Computed values

| Formula | Symmetry | Case | Method | Remark | Result | experiment |
|---|---|---|---|---|---|---|
| orthorhombic Mg$_7$CaO$_8$ | Fmmm, #69 | - | HSE06 | - | mean atomic volume 9.9 A^3/atom | - |
| orthorhombic WTa | Cmmm, #65 | (111) slab | r2SCAN | - | WF 4.81 eV | - |
| hexagonal Mo$_6$V$_3$AlS$_{18}$ | P6$_3$/mmc, #194 | - | r2SCAN | - | shear elastic modulus 47 GPa; Young's modulus E 115 GPa | - |
| tetragonal PdSiSe$_3$ | P4/m, #83 | - | rev-vdW-DF2 | - | crystallographic density D$_x$ 5.08 g/cm3; energy above the convex hull of competing phases 44 meV/atom | - |
| rhombohedral Al4C3 | R-3m | - | r2SCAN | - | bulk modulus 171 GPa | bulk modulus 233 GPa |
| tetragonal NiSmAsO | P4/nmm, #129 | (110) slab | r2SCAN | on (110), nearest to Ni | H$_2$ dissociation barrier starting from the gas-phase molecule at the r2SCAN level 0.41 eV; DFT-r2SCAN reaction barrier for H$_2$ dissociation from the adsorbed molecular precursor 0.57 eV; TS energy for H$_2$ bond scission calculated with the r2SCAN meta-GGA 0.41 eV; dissociative chemisorption energy of H$_2$ with fragments on neighbouring sites at the r²SCAN level -0.40 eV | - |
| Zr3W2N6 | R-3m | - | r2SCAN | - | bulk modulus 107 GPa | - |
| Mo2N | C2/m | - | r2SCAN | - | crystallographic density D$_x$ 9.50 g/cm3; energy above the convex hull of competing phases 8 meV/atom; cohesive energy of the solid 5.71 eV atom⁻¹; density of states at the Fermi level 0.49 per eV per atom | Mo2N (phase not stated): density 9.46 g/cm³ |
| tetragonal Hg$_2$Ag$_5$CuPd$_8$ | P4/mmm, #123 | - | r2SCAN | - | magnetic moment per atom 0.00 μB/atom | - |
| orthorhombic IrNiSi$_2$ | Pmn2$_1$, #31 | - | r²SCAN+rVV10 | - | mean atomic volume 13.2 A^3/atom | - |
| orthorhombic Nd$_2$SeS$_2$ | Pnma, #62 | - | an optimally tuned hybrid | 4f levels left out | computed band-gap energy 1.41 eV | - |
| tetragonal Au$_3$Co$_2$Ti$_3$ | P4/mmm, #123 | - | r2SCAN | - | formation energy from the elements -0.32 eV atom⁻¹ | - |
| triclinic W$_6$OsHfSr$_{24}$N$_{32}$ | P1, #1 | - | r²SCANh | - | formation energy from the elements -1.05 eV atom⁻¹ | - |
| orthorhombic NbCa$_4$Li$_{10}$NaSi$_4$S$_{20}$ | I222, #23 | (100) slab | HSE06, as a correction to r²SCAN+rVV10 | - | HSE06 ionization potential of the most stable surface 7.05 eV; HSE06 electron affinity 4.49 eV | - |
| CdZnI4 | P-3m1 | - | r²SCAN+rVV10 | - | magnetic moment per atom 0.00 μB/atom | - |
| SrZrGeO5 | C2/c | - | HSE06 | - | computed band-gap energy 5.49 eV | - |
| Tl2Ba5Mn5(SO4)12 | P2 | - | r²SCAN+U | the magnetic order is undecided | magnetic moment per atom 0.35 μB/atom | - |
| monoclinic TiZr$_3$Ba$_8$Se$_2$S$_{14}$ | C2/m, #12 | (001) slab | r²SCAN+rVV10 | - | electron affinity χ from a semilocal functional 4.02 eV; semilocal IP 4.63 eV | - |
| rhombohedral GeSe | - | - | vdW-DF-cx | - | mean atomic volume 22.3 A^3/atom | GeSe (Pnma): volume 22.57 Å³/atom (diffraction) |
| BC2N | Cm | - | the study of doping limits (r²SCAN+rVV10, against HSE06's band edges) | - | p-type pinning energy relative to the VBM -1.04 eV; depth of the n-type pinning level below the bottom of the conduction band -0.85 eV; larger of the doping-limit offsets E$_C$ − E$_{lim}$(n) and E$_{lim}$(p) − E$_V$ -0.85 eV | - |
| monoclinic GaScZnO$_4$ | P2/m, #10 | - | r2SCAN | - | crystallographic density D$_x$ 5.12 g/cm3; energy above the convex hull of competing phases 30 meV/atom; cohesive energy of the solid 5.40 eV atom⁻¹ | - |
| trigonal AuCs$_2$ | P-3m1, #164 | - | r²SCAN+rVV10 | - | mean atomic volume 64.9 A^3/atom | - |
| orthorhombic W$_3$TiKSi$_8$N$_{16}$ | Amm2, #38 | - | r2SCAN | - | crystallographic density D$_x$ 5.13 g/cm3; energy above the convex hull of competing phases 15 meV/atom; cohesive energy of the solid 6.10 eV atom⁻¹; density of states at the Fermi level 0.14 per eV per atom | - |
| trigonal SnTi$_2$O$_6$ | P-31m, #162 | - | PBEsol | - | shear elastic modulus 111 GPa; Young's modulus E 284 GPa | - |